With DFT (PBEsol), we obtain for Ru3Pd3Ge2Si [P-6] a volume of 14.3 Å³ per atom.

With DFT-LDA, we obtain for Cs3KAu2Bi2 [Pm] (remark: doubtful: it relaxed to a cell whose proportions differ from the given one's by over 8%) a volume of 37.4 Å³ per atom.

With DFT (PBEsol), we obtain for MgV2Ga4 [I4/mmm] a volume of 15.2 Å³ per atom.

With HSE06+D3(BJ), we obtain for GaAlSeS [P3m1] a volume of 22.3 Å³ per atom.

With DFT (PBEsol), we obtain for HfSnO4 [P-421m] a volume of 12.4 Å³ per atom.

Measurements on unstrained CaO (Fm-3m) find a volume of 13.92 Å³/atom (298 K, diffraction). With rigid-ion Morse (force field), we obtain for rock-salt CaO [Fm-3m] (+0.8% biaxial strain in the (111) plane) a volume of 13.7 Å³ per atom.

Calculations on CaCu4P2 [R-3m] with HSE06 hybrid DFT yield a volume of 15.1 Å³ per atom.

Calculations on TaW2Ge6 [C222] with PET-OMat-S (machine-learned potential) yield a volume of 15.8 Å³ per atom.

With r2SCAN meta-GGA, we obtain for Hf2ZrTiO8 [Cmm2] (-1.2% biaxial strain in the (001) plane) a volume of 11.9 Å³ per atom.

When CuInTe2 (I-42d) is measured, the volume is 29.33 Å³/atom (diffraction). Calculations on CuAu-type CuInTe2 with r2SCAN meta-GGA yield a volume of 30.4 Å³ per atom.

With DFT (PBEsol), we obtain for Ca2AgSn [Fm-3m] a volume of 25.6 Å³ per atom.

With PET-OMat-S (machine-learned potential), we obtain for Pd5Hg [Cmmm] a volume of 16.2 Å³ per atom.